Simulation summary

[PBE+D3(BJ)] ZnGaInO4 [#160]: computed smallest direct gap = 1.096 eV; vs measured: ZnGaInO4 (R-3m): band gap = 3.27 eV (powder, optical gap)
[HSE06] ferroelectric NbLiO3, +2.4% uniaxial strain along [11-20]: computed smallest direct gap = 4.792 eV; vs measured: unstrained NbLiO3 (R3c): smallest direct gap = 3.9 eV (single crystal, 298 K, direct transition)
[r2SCAN] PbSi2Ge3 [#119] (remark: doubtful: the gap is so narrow that the bands may be crossed or inverted): computed smallest direct gap = 0.075 eV
[HSE06] CuMgP [#62]: computed smallest direct gap = 1.447 eV
[HSE06@PBE] In2GaAlS6 [P-6m2]: computed smallest direct gap = 1.313 eV
[PBE] ZrO2 [#205], at 8 GPa: computed smallest direct gap = 4.057 eV; vs measured: ZrO2 (monoclinic, P21/c) at ambient pressure: smallest direct gap = 5.3 eV (electron energy loss spectroscopy)
[PBE0] ordered In0.5Al0.5N [#156]: computed smallest direct gap = 2.652 eV; vs measured: In0.5Al0.5N (alloy, wurtzite, P63mc): optical gap = 2.56 eV (film, sputtered on sapphire, degenerate n-type 10^20-10^21 cm-3, Burstein-Moss shifted)
[r2SCAN+rVV10] TiLa2ZnO6 [#148]: computed smallest direct gap = 3.470 eV; vs measured: TiLa2ZnO6 (P21/c): band gap = 3.9 eV (powder, diffuse reflectance)
[HSE06@PBE] WMoS2Se2 [P3m1], +2% uniaxial strain along [11-20]: computed smallest direct gap = 2.015 eV; vs measured: WMoS2Se2 (alloy, P63/mmc): optical gap = 1.74 eV (nanostructure, UV-Vis absorbance)
[HSEsol] BiSbSeTe2, 2D sheet, -1% biaxial strain in its plane: computed smallest direct gap = 1.457 eV
[HSE06@PBE] PbGePBr [Pmn21]: computed smallest direct gap = 1.462 eV
[GW (G0W0@PBE)] BaMgS2 [R-3m], on the lattice of SrMgS2: computed smallest direct gap = 3.642 eV
[GW (G0W0@PBE)] AlGa2P3 [#119]: computed smallest direct gap = 2.458 eV
[HSE06@PBE] PbZnCl6 [#148]: computed smallest direct gap = 1.638 eV
[r2SCAN] Sn2HfSiO8 [#156]: computed smallest direct gap = 3.527 eV
[HSE06@PBE] SrZnSeTe [R3m]: computed smallest direct gap = 1.993 eV